formula, symmetry, system, theory, remark, result, experiment
tetragonal SnCuO2, P4mm, -, LDA+SOC, doubtful, DOS at the Fermi level 0.393 states/eV per atom; ⟨vF⟩ 3.712 10⁵ m/s, -
orthorhombic niobium pentoxide, Pmmn, -, DFT (PBE), -, ΔE (vs. I4/mmm phase) -117.0 meV atom⁻¹, -
trigonal Ge2Si3C5, P3m1, (0001) in-plane biaxial strain of -3%, DFT (PBE), -, mean atomic volume 11 Å^3/atom, -
monoclinic AgCuAl2, Cm, -0.8% strain applied along the [001] axis, vdW-DF, -, mean atomic volume 16 Å^3/atom, -
cubic Sn2MnO4, Fd-3m, -, r2SCAN meta-GGA, -, largest on-site spin moment 4.470 μ_B, -
PF5, P63/mmc, -, r²SCAN+D3(BJ), doubtful, mean atomic volume 12 Å^3/atom, -
hexagonal TiReS2Te2, P-6m2, -, optB88-vdW, -, density of electronic states g(E) within roughly 0.2 eV on either side of the Fermi level 0.680 states/eV per atom, -
trigonal Cu6SeO5, P3m1, P = 1.5 GPa, revPBE+D3(BJ)+SOC, -, density of electronic states g(E) within roughly 0.4 eV on either side of the Fermi level 0.689 states/eV per atom, -
monoclinic Ga2Al3P3As2, Cm, -, GFN1-xTB (tight binding), -, B0 66 GPa, -
perovskite potassium zinc fluoride, -, -0.75% strain applied along the [001] axis, DFT (PBE), -, effective mass of electrons 0.44 m₀, -
KNi2Hg9, P6/mmm, -, MACE-MPA-0 (machine-learned potential), -, Voigt–Reuss–Hill shear modulus 7.59 GPa; polycrystalline Young's modulus (Hill) 20.86 GPa; C11 42.90 GPa; C12 33.30 GPa; C13 17.98 GPa; C33 33.29 GPa, -
tetragonal CaSn2ZnSe4, P4mm, P = 2 GPa, rev-vdW-DF2, -, length of lattice vector a 5.069 Å; c-axis length 7.641 Å; mass density 5.571 g/cc; mean nearest-neighbour distance 2.731 Å; shortest Ca–neighbor distance in the first coordination shell 2.963 Å; maximum distance from Ca to its first-shell neighbors 2.963 Å, -
stannite copper zinc germanium selenide, -, -, r2SCAN meta-GGA, -, C44 41.93 GPa; Poisson's ratio (Hill) 0.307; polycrystalline longitudinal elastic wave velocity vl 4.420 km/s; polycrystalline transverse sound velocity 2.332 km/s; Debye temperature from elastic constants 277.9 K, "Debye temperature = 260 K (polycrystal, from elastic constants, from ultrasonic pulse-echo speeds of sound)"
orthorhombic Ti4TaNb2Al9, Pmmm, -, DFT-LDA, -, length of lattice vector a 5.553 Å; lattice parameter b 5.556 Å; c-axis length 8.077 Å; mass density 5.338 g/cc; mean nearest-neighbour distance 2.774 Å; shortest Ti–neighbor distance in the first coordination shell 2.777 Å, -
germanium selenide, -, "atomically thin sheet, uniaxial ε = +0.75% along the shortest lattice translation", DFT (PBEsol), -, "strain energy per atom 0.260 meV atom⁻¹; σ2D (uniaxial, tensile positive) 0.300 N/m", -
monoclinic Ti4Mo4C5, Cm, (010) in-plane biaxial strain of +1%, PET-OMAD-S (machine-learned potential), -, strain energy per atom 3.060 meV atom⁻¹; mean biaxial stress (tension positive) 4.142 GPa, -
monoclinic NiPdIn2, C2/m, -, DFT (PBEsol), -, mean atomic volume 18 Å^3/atom, -
trigonal In2AlP2As, P3m1, -, revTPSS, -, theoretical band gap 0.8 eV, -
cubic triiron aluminide, Fm-3m, in the unit cell of Fe3Ga, DFT (PBEsol), -, theoretical band gap 0.0 eV, "unstrained Fe3Al (Fm-3m): band gap = 0 eV (metallic, no gap)"
monoclinic Co3PtSiGe, Pm, -, DFT (PBE), -, density of electronic states g(E) within roughly 0.4 eV on either side of the Fermi level 0.795 states/eV per atom; spin polarisation in the vicinity of the Fermi level -32.96 %; largest on-site spin moment 0.946 μ_B, -
SrTiO2Se, Pmm2, -, DFT (PBE), -, hole eff. mass (directional harmonic avg.) 0.343 m₀, -
tetragonal SrCaTiSnO6, I-4, (100) in-plane biaxial strain of -1%, PET-OMat-S (machine-learned potential), -, mean atomic volume 12 Å^3/atom, -
PbZnS2, P-6m2, -, MACE-MPA-0 (machine-learned potential), doubtful: it includes the strain energy of another functional's geometry, formation energy from the elements -0.4 eV per atom, -
RbCaScN2, P-4m2, -, GW (G0W0@PBE), -, theoretical minimum vertical band gap 1.885 eV, -